SnGeSiN4 (space group Pm), -1.2% biaxial strain in the (100) plane by PBEsol (remark: doubtful) => harmonic average of the effective mass of holes over crystal directions 3.590 m_0
CsCl-type ZnLa (space group Pm-3m) by PBE => cell volume per atom 26.7 Å³/atom [experiment: volume 26.37 Å³/atom (diffraction)]
rutile-type SiO2 by revTPSS => cell volume per atom 7.9 Å³/atom [experiment: volume 7.77 Å³/atom (diffraction)]
Cd2Hg2O3Se (space group P4/mmm) by PBEsol => mean density of states in a window of roughly ±0.2 eV centred on E_F 0.176 states/eV per atom
ordered NaTa0.5Nb0.5O3 (space group R3) by PBE => cell volume per atom 12.3 Å³/atom
ordered Cd0.25Zn0.75Se (space group Pmm2) by PBE+D3 => average electron effective mass 0.08 m_0
ordered CdS0.5Se0.5 (space group R3m) by PBEsol => average electron effective mass 0.07 m_0
Ni2GeSi (space group Pmc21) by PBEsol => mean density of states in a window of roughly ±0.2 eV centred on E_F 0.278 states/eV per atom